compound & space group & case & theory & remark & result & experimental value \\
\hline
Cd$_{4}$STe$_{3}$ & P$\bar{4}$m2, No. 115 & neutral S-on-Te antisite defect (site 1 of 2), simulation box of 32 atoms & HISS & - & theoretical maximum gap around the Fermi energy 1.678 eV; theoretical E$_{LUMO}$ − E$_{HOMO}$ 1.678 eV & - \\
CoCuInBi & Pmc21 & (010) surface, 5.5 Å film & vdW-DF2 & - & theoretical bandgap energy 0.00 eV & - \\
(110)-oriented ZrCd surface & P4/nmm, No. 129 & 4.3-Å-thick slab & DFT (PBEsol) & - & work function 3.82 eV & - \\
(010)-oriented AgIn$_{5}$ surface & Cmmm, No. 65 & 19.6-Å-thick slab & DFT (r2SCAN) & - & work function 4.16 eV & - \\
FePt4Pd4 & I4/mmm & - & DFT (r2SCAN) & - & unit-cell parameter a 8.290 angstrom; c-axis lattice parameter 3.903 angstrom; density 15.62 g/cm³; mean nearest-neighbour distance 2.716 angstrom; Pt–neighbour distance averaged over the 12 closest atoms 2.757 angstrom & - \\
ZrCo$_{6}$Ge$_{6}$ & Immm, No. 71 & - & DFT (r2SCAN) & - & unit-cell parameter a 5.035 angstrom; length of lattice vector b 7.674 angstrom; c-axis lattice parameter 8.685 angstrom & - \\
Ti4TaN4 & I4/m & W substituting for Ti, 1 in 16 & SCAN+rVV10 & doubtful: it includes the strain energy of another functional's geometry & substitutional energy 3.14 eV & - \\
Nb8Cu3NiAl12 & R-3m & - & SOGGA & doubtful: it includes the strain energy of another functional's geometry & alloy formation enthalpy from the R$\bar{3}$m parent compounds Nb$_{2}$CuAl$_{3}$ and Nb$_{2}$NiAl$_{3}$ 0.387 meV per atom & - \\
(11$\bar{2}$0)-oriented Sc$_{2}$HfIr$_{2}$ surface & P$\bar{3}$m1, No. 164 & 6.7-Å-thick slab & vdW-DF3-opt2 & doubtful: it includes the strain energy of another functional's geometry & γ$_{surf}$ 1.86 J/m2 & - \\
(010)-oriented Au$_{2}$Ag$_{7}$Ga$_{2}$ surface & C2/m, No. 12 & 8.0-Å-thick slab & hybrid DFT (HSE06) & doubtful & near-Fermi-level density of states (DOS, window half-width ≈ 0.2 eV) 0.291 states/eV per atom & - \\
Ge15Si & Cm & neutral Si vacancy, 64-atom cell & DFT (PBEsol) & doubtful: it relaxed to a cell whose proportions differ from the given one's by over 8% & theoretical E$_{LUMO}$ − E$_{HOMO}$ 0.000 eV & - \\
(11$\bar{2}$0)-oriented AlSnS$_{2}$ surface & R$\bar{3}$m, No. 166 & 8.6-Å-thick slab & DFT (PBEsol) & - & work function 5.23 eV & - \\
LaRhIn & P31m, No. 157 & neutral Rh-on-In antisite defect, simulation box of 27 atoms & mTASK & - & near-Fermi-level density of states (DOS, window half-width ≈ 0.4 eV) 0.618 states/eV per atom & - \\
NbWS$_{2}$Se$_{2}$ & P3m1, No. 156 & neutral vacant Se site (site 4 of 4), 48-atom cell, μ$_{i}$ = μ$_{i}$(pure element) & MS1 & doubtful: it includes the strain energy of another functional's geometry & formation enthalpy 1.76 eV & - \\
ZrO$_{2}$ & P4/nbm, No. 125 & - & MACE-MPA-0 (machine-learned potential) & - & cell volume per atom 11.6 A^3/atom & ZrO2 (P21/c): volume = 11.74 Å³/atom (diffraction) \\
(10$\bar{1}$0)-oriented Sc$_{2}$ZnAl$_{3}$ surface & P6$_{3}$/mmc, No. 194 & 4.6-Å-thick slab & r²SCAN+rVV10 & doubtful & near-Fermi-level density of states (DOS, window half-width ≈ 0.2 eV) 0.891 states/eV per atom & - \\
Y8NSe3S3 & R-3m & - & DFT (PBEsol) & - & near-Fermi-level density of states (DOS, window half-width ≈ 0.4 eV) 0.393 states/eV per atom & - \\
Zr$_{3}$TiWSi$_{3}$ & P$\bar{6}$c2, No. 188 & Zr-site Sc, 1/12 substitution & DFT (PBEsol) & - & substitutional energy 0.02 eV & - \\
CoPt$_{2}$Ge$_{4}$ & C2/m, No. 12 & - & DFT (PBEsol) & - & near-Fermi-level density of states (DOS, window half-width ≈ 0.2 eV) 0.324 states/eV per atom; Hill shear modulus 69.74 GPa; Hill Young's modulus E$_{H}$ 180.3 GPa; ν$_{H}$ 0.293; longitudinal wave speed c$_{L}$ in a polycrystal 4.615 km/s; transverse acoustic velocity v$_{T}$ in polycrystalline form 2.497 km/s & - \\
Nb$_{4}$MnFe$_{3}$ & Im$\bar{3}$m, No. 229 & - & DFT (PBEsol) & - & near-Fermi-level density of states (DOS, window half-width ≈ 0.4 eV) 0.897 states/eV per atom; spin polarisation near the Fermi level 45.47 %; largest atomic spin magnetic moment 1.145 μB; alloy formation enthalpy from the Pm$\bar{3}$m parent compounds NbMn and NbFe 6.702 meV per atom & - \\
Sc6GeS5 & C2/m & Se substituting for S (site 3 of 3), 1 in 20 & BEEF-vdW & doubtful: it includes the strain energy of another functional's geometry & substitutional energy 0.70 eV & - \\
RhPt$_{4}$Pd$_{7}$ & P$\bar{3}$m1, No. 164 & Pt-site Au (site 2 of 2), doped with 25% gold & optB88-vdW & - & near-Fermi-level density of states (DOS, window half-width ≈ 0.4 eV) 1.537 states/eV per atom & - \\
Sc$_{5}$Al$_{3}$N$_{8}$ & R$\bar{3}$m, No. 166 & N-site As (site 3 of 4), doped with 3.12% arsenic & r²SCAN+rVV10+SOC & - & theoretical maximum gap around the Fermi energy 0.201 eV; theoretical E$_{LUMO}$ − E$_{HOMO}$ 0.201 eV & - \\
PuRh3 & Pm-3m & (111) surface, 4.5 Å film & DFT (PBEsol) & - & γ$_{surf}$ 2.08 J/m2 & - \\
V$_{2}$W$_{4}$CN$_{5}$ & P3m1, No. 156 & N-site S (site 5 of 5), doped with 5% sulfur & DFT (PBEsol) & doubtful: the cells may differ in a second way, such as a distortion that only some of them made, so their differences needn't come from the stated change & near-Fermi-level density of states (DOS, window half-width ≈ 0.4 eV) 0.290 states/eV per atom & - \\
Pd$_{5}$HgSe & P4/mmm, No. 123 & - & DFT (PBEsol) & - & near-Fermi-level density of states (DOS, window half-width ≈ 0.4 eV) 0.368 states/eV per atom & - \\
LaRhGa & P-62m & (10-10) surface, 18.4 Å film & DFT (r2SCAN) & - & near-Fermi-level density of states (DOS, window half-width ≈ 0.2 eV) 0.740 states/eV per atom & - \\
MgZn3W4O16 & P2 & S substituting for O (site 8 of 8), 1 in 32 & hybrid DFT (HSE06) & - & substitutional energy 3.63 eV & - \\
WAlO$_{4}$ & P2$_{1}$/c, No. 14 & - & hybrid DFT (HSE06) & doubtful: it includes the strain energy of another functional's geometry & formation energy from the elements -2.34 eV per atom & - \\
rock-salt SnSe & - & Sn-site Co, doped with 3.7% cobalt & DFT (r2SCAN) & doubtful: the moment doesn't fit the electron count, so bands are partly filled on this k-mesh & net spin magnetization integrated over the cell 2.5 μB; largest atomic spin magnetic moment 2.238 μB & - \\
(10$\bar{1}$0)-oriented Ga$_{3}$As$_{2}$Sb surface & P31m, No. 157 & 12.3-Å-thick slab & rSCAN & - & theoretical minimum direct band gap 1.129 eV & - \\
FePt$_{2}$Ni & P4/mmm, No. 123 & Fe-site Ge, 1/8 substitution & MACE-MPA-0 (machine-learned potential) & - & substitutional energy -0.19 eV & - \\